Computed values

r2SCAN meta-GGA run on tetragonal TiNbMoZn (space group P4mm), -2% [001] uniaxial strain finished: theoretical energy gap = 0.0 eV
DFT-LDA run on cubic Ba2ScSbO6 (space group Fm-3m) finished: theoretical energy gap = 3.6 eV; vs experimental value: band gap = 4.2 eV (powder, diffuse reflectance)
HISS run on monoclinic Ca3Cd6BiSb2 (space group C2/m) finished: theoretical energy gap = 0.0 eV
DFT (PBEsol) run on tetragonal Ba2PdH4 (space group I4/mmm) finished: theoretical energy gap = 1.5 eV
SCAN run on tetragonal TiIrRhIn (space group I-4m2), (001)-plane biaxial strain: -1% finished: theoretical energy gap = 0.0 eV
GW (G0W0@HSE06) run on orthorhombic SrTiSi2O7 (space group Cmcm), uniaxially strained by +1.5% along [001], zero transverse strain finished: theoretical energy gap = 7.3 eV
r2SCAN meta-GGA run on trigonal InGa3N3As (space group P3m1), same cell size and shape as InAl3N3As finished: theoretical energy gap = 0.0 eV
HSEsol+SOC run on tetragonal CaCu2AlS4 (space group I-42m), same cell size and shape as CaAg2AlS4 finished: theoretical energy gap = 0.0 eV
HSE06 hybrid DFT run on CaSc2ZrO6 (space group R-3) finished: theoretical energy gap = 5.9 eV
HISS+SOC run on trigonal YScCu2O4 (space group P-3m1) finished: theoretical energy gap = 4.3 eV
HSE06 hybrid DFT run on monoclinic AlB3P3As (space group Pm) finished: theoretical energy gap = 1.0 eV
B3LYP run on hexagonal CsLuO2 (space group P6_3/mmc) finished: theoretical energy gap = 4.4 eV
PBEsol+U run on Cu2InScO4 (space group C2/m) finished: theoretical energy gap = 1.9 eV
r2SCAN meta-GGA run on CuAu-ordered CuInS2 (space group P-4m2), +1% biaxial strain in the (001) plane finished: theoretical energy gap = 0.3 eV; vs experimental value: unstrained CuInS2 (tetragonal, I-42d): band gap = 1.5 eV (direct)
HSE06 hybrid DFT run on trigonal CsLiZnTe2 (space group P3m1) finished: theoretical energy gap = 1.6 eV
HSE06 hybrid DFT run on rhombohedral PtGe (space group R-3m) finished: theoretical energy gap = 0.0 eV; vs experimental value: PtGe (phase not stated): band gap = 0 eV (a metal, no gap)
r2SCAN-L run on Zr3NbPd2 (space group P4/mmm) finished: theoretical energy gap = 0.0 eV
GW (G0W0@r2SCAN) run on tetragonal LiNaGa2S4 (space group I-4) finished: theoretical energy gap = 4.7 eV
GFN1-xTB (tight binding) run on rhombohedral Si3C (space group R3m), pressurized to 7.5 GPa finished: theoretical energy gap = 0.0 eV
HSE06 hybrid DFT run on monoclinic Cu2Ag2In (space group Cm) finished: theoretical energy gap = 0.0 eV
WC run on rhombohedral Rb2AuF (space group R-3m) finished: theoretical energy gap = 1.8 eV
HISS run on tetragonal TiRh2Al3 (space group P4/mmm), (001)-plane biaxial strain: +1.5% finished: theoretical energy gap = 0.0 eV
DFT-LDA run on stannite-type Ag2ZnSnS4 (remark: doubtful: the gap is so narrow that the bands may be crossed or inverted) finished: theoretical energy gap = 0.1 eV
DD-r2SCANH run on tetragonal YAgS2 (space group P-42_1m), same cell size and shape as YAgSe2 finished: theoretical energy gap = 2.6 eV